[DD-r2SCANH with spin-orbit coupling] YGaN2 (Pna2_1): calculated band gap = 4.01 eV
[G0W0 with spin-orbit coupling] ordered Mg0.25Zn0.75S (I-42m): calculated band gap = 4.08 eV; vs measured: Mg0.25Zn0.75S (alloy, P63mc): band gap = 3.95 eV (film, 300 K, optical transmission)